Simulation summary

MgSnF6 in Fm-3m | r2SCAN meta-GGA | electron effective mass 0.63 m0
Ga5Al3P8 in R3m | DFT (PBEsol) (remark: without LO-TO splitting) | top zone-centre optical mode 464 cm⁻¹
Au1 Cu1 in I4_1/amd, #141 | EAM (force field) | cell volume per atom 14.5 Å^3/atom; vs experiment: Au1 Cu1 (P4/mmm): volume 14.39 Å³/atom (diffraction)
Ba1 Bi2 Zn2 in Fmmm, #69 | DFT (PBEsol) | cell volume per atom 27.3 Å^3/atom